{"formula": "rhombohedral WIn₆O₁₂", "sg": "R-3, No. 148", "xc": "DFT (r2SCAN)", "volume [A^3/atom]": 12.3, "experiment": "volume = 12.19 Å³/atom (diffraction)"}
{"formula": "Pa3Fe2", "sg": "R-3", "xc": "DFT (r2SCAN)", "volume [A^3/atom]": 18.9}
{"formula": "monoclinic K₂S₂O₅", "sg": "P2₁/m, No. 11", "xc": "r²SCAN+rVV10", "volume [A^3/atom]": 16.9, "experiment": "volume = 17.50 Å³/atom (diffraction)"}
{"formula": "tetragonal ScLiGeO₄", "sg": "P4₁22, No. 91", "xc": "DFT (r2SCAN)", "volume [A^3/atom]": 10.8}
{"formula": "orthorhombic RhBa₂Sb₂", "sg": "Ibam, No. 72", "xc": "r²SCAN+rVV10", "volume [A^3/atom]": 34.6}
{"formula": "rhombohedral YbBr₃", "sg": "R-3, No. 148", "xc": "r²SCAN+rVV10", "volume [A^3/atom]": 32.6}
{"formula": "tetragonal InCuI₄", "sg": "I-4, No. 82", "xc": "DFT (PBE)", "volume [A^3/atom]": 44.7}
{"formula": "triclinic V₂FeNiLiO₈", "sg": "P-1, No. 2", "xc": "DFT (r2SCAN)", "volume [A^3/atom]": 10.5}
{"formula": "LiAsF6", "sg": "Fm-3m", "xc": "DFT (r2SCAN)", "volume [A^3/atom]": 13.2}
{"formula": "monoclinic VBeMgN₃", "sg": "Cc, No. 9", "xc": "DFT (r2SCAN)", "volume [A^3/atom]": 10.3}
{"formula": "monoclinic Bi₂₅O₂₄Cl₂₇", "sg": "Pm, No. 6", "xc": "r²SCAN+rVV10", "volume [A^3/atom]": 20.8}
{"formula": "perovskite-type TaRbO₃", "xc": "DFT (PBE)", "volume [A^3/atom]": 13.4, "experiment": "TaRbO3 (C2/m): volume = 16.53 Å³/atom (diffraction)"}